Simulation summary

Formula	Symmetry	System	Method	Result	lab value
Co4GeSi3	R3	neutral Ge-on-Si antisite, 32-atom cell	DFT (r2SCAN)	average outward displacement of the defect's nearest neighbors 0.025 angstrom; largest atomic shift in the host crystal 0.040 angstrom	-
MnCoAlSi	F-43m	(110)-oriented surface, 5.9 Å thick film	MACE-MPA-0 (machine-learned potential)	γ_surf 1.5 J/m2	-
Si3C2Ge	Imm2	nitrogen on the carbon site (N_C), x_N = 10%	r2SCAN+rVV10	DOS near EF (about ±0.4 eV) 0.085 states/eV per atom	-
cubic KBH4	F-43m	(110) surface, 7.1 Å film	RPBE+D3	VBM depth below vacuum 6.3 eV	-
TiTaSi4	F222	niobium on the tantalum site (Nb_Ta), x_Nb = 16.7%	DFT-PBE	unit-cell edge length a 4.822 angstrom; unit-cell edge length b 8.333 angstrom; c 8.617 angstrom; mean distance between the dopant and its 10 nearest neighbours 2.704 angstrom; per-atom volume change ΔV/V0 0.056 %	-
CaMgSi	Pnma	-	DFT-PBEsol	unit-cell edge length a 7.386 angstrom; unit-cell edge length b 4.404 angstrom; c 8.235 angstrom	a = 7.476, b = 4.426, c = 8.301 Å (powder XRD, on the paper's own axes)
Fe2Ni	I4/mmm	under -0.5% of biaxial strain in the (001) plane	r2SCAN+rVV10	DOS near EF (about ±0.4 eV) 0.583 states/eV per atom; spin polarization near EF -51.24 %; maximum site-projected spin moment 2.681 Bohr magnetons	-
Sn2Si3C4Ge	R3m	-	DFT (r2SCAN)	DOS near EF (about ±0.2 eV) 0.103 states/eV per atom	-